Y2Sc2In2O (I4/mmm) by vdW-DF-C09 → calculated electronic band gap 0.00 eV
ordered In0.25Al0.75As (Pmm2) by evGW0@r²SCAN → calculated electronic band gap 1.99 eV
Cr3N2, slab model of the (0001) surface, thickness ≈ 7 Å, P substituted for the outermost N by BLYP → calculated electronic band gap 0.00 eV
Pd4Au4Bi, (100) film, about 9 Å thick (on the ordered crystal's own axes) by HSE → calculated electronic band gap 0.00 eV
Fe6GaSi (P4/mmm) by PBEsol+DMFT → calculated electronic band gap 0.00 eV
RhPd8 (I4/mmm) by HSEsol → calculated electronic band gap 0.00 eV
KLi2Sb (Pmmn) by r²SCAN → calculated electronic band gap 1.39 eV
MgYAl (P63/mmc), (10-10) face, 8.7-Å-thick slab by HSEsol → calculated electronic band gap 0.00 eV
Hf5In3 (P4/mmm) by r²SCAN+D3(BJ) → calculated electronic band gap 0.00 eV
RuRh3 (P63/mmc) by r²SCAN+SOC → calculated electronic band gap 0.00 eV
ordered MgS0.5Se0.5 (Pmmn), (100) face, 5.6-Å-thick slab by HSE06@PBE → calculated electronic band gap 1.38 eV
ordered Ba0.5Sr0.5O (Cmmm) by r²SCAN+D4 → calculated electronic band gap 2.27 eV
Cs2GeCl5Br (I4mm), (100) face, 3.7-Å-thick slab by HSE → calculated electronic band gap 3.65 eV
ScSbO4 (P21/c), (001) face, 10.5-Å-thick slab by GGA-PBEsol → calculated electronic band gap 2.05 eV
germanium diiodide (GeI2) (P63mc), free-standing 2D crystal, 1L by HSEsol → calculated electronic band gap 2.75 eV [observed: bulk GeI2 (P-3m1): band gap = 2.59 eV (optical measurement)]
MgY2Sc, slab model of the (110) surface, thickness ≈ 7 Å, Ag substituted for the outermost Mg by r²SCAN → calculated electronic band gap 0.00 eV